Au2Pb (Pbcn): calculated and measured properties

### Band gap
| source | value | notes |
|---|---|---|
| lab | 0 eV | a metal, no gap |
| r2SCAN | 0.00 eV | calculated |